Crystal, Space group, System, measured, Theory, Volume [A^3/atom]
AgPt, P-6m2, -, -, EAM (force field), 15.5
Sn3Si2GeO12, P2, -, -, rigid-ion Morse (force field), 15.2
beta-silicon nitride, -, at 4 GPa, "Si3N4 (P63/m) at ambient pressure: volume 10.39 Å³/atom (200 K, diffraction)", non-SCC DFTB (tight binding), 10.3
ScNbO4, Cmmm, +3% uniaxial strain along [010], -, DFT-PBE, 12.4
SnSiGe2, P-4m2, -, -, DFT-PBE, 25.7
AlBAs2, P-6m2, -, -, vdW-DF-C09, 22.5
MnNF, Pmn21, "ε_[001] = +1%, uniaxial", -, DFT-PBEsol, 10.6
TiMo3CN3, P3m1, -0.8% isotropic strain within the (0001) plane, -, DFT-r2SCAN, 9.9
Cd3STe2, Cm, +1.2% isotropic strain within the (001) plane, -, DFT-PBE, 32.7
GaAl2InN4, Pmm2, -, -, vdW-DF-C09, 12.6
MgZn4O5, R3m, +3% biaxial strain in the (0001) plane, -, DFT-PBEsol, 12.2
La2RuAlO6, P4/mmm, at 6 GPa, -, PET-OMat-S (machine-learned potential), 11.5
Sn4SiGe5, Imm2, -1.5% uniaxial strain along [010], -, GFN1-xTB (tight binding), 27.1
4H-germanium, -, -, "Ge (Fd-3m): volume 22.64 Å³/atom (298 K, diffraction)", Tersoff (force field), 22.6
TaTi3Si4, Pmmm, "ε_[100] = -0.8%, uniaxial", -, PET-OMAD-S (machine-learned potential), 14.5
Tm4Zr5Fe2As4, P4/mbm, -, -, DFT-PBE, 20.3